Zr2Ga (space group I4/mmm) / PBEsol / formation energy -0.4 eV per atom; vs measured: Zr2Ga (I4/mcm): formation enthalpy = -160.2 kJ/mol (powder, high-temperature direct synthesis calorimetry)
RuMoSi4C6 (space group P3m1) / PET-OMat-S (machine-learned potential) / formation energy 0.1 eV per atom
SnSiO4 (space group Pnc2) / r²SCAN+D3(BJ)-ATM / formation energy -2.3 eV per atom
Y6Ge2TeSe3 (space group C2) / r2SCAN / formation energy -1.7 eV per atom
BeHg2ZnTe4 (space group Pmm2) / r2SCAN / formation energy -0.3 eV per atom
K2BaMoWO8 (space group R3m) / HSE06 / formation energy -2.4 eV per atom
Hf3CB2 (space group I4/mmm) / WC (remark: doubtful: it includes the strain energy of another functional's geometry) / formation energy -0.6 eV per atom
Rb4AuBr3 (space group Cmmm) / r2SCAN / formation energy -1.6 eV per atom
CuAu2Ag6Sn3 (space group C2/m) / SOGGA / formation energy -0.1 eV per atom
InGa3Sb4 (space group Cm) / AM05 (remark: doubtful: it includes the strain energy of another functional's geometry) / formation energy -0.1 eV per atom
Mg4LaCd (space group P4/mmm) / r²SCAN+rVV10 / formation energy -0.1 eV per atom
TiAg2Au (space group I4/mmm) / PBEsol / formation energy -0.1 eV per atom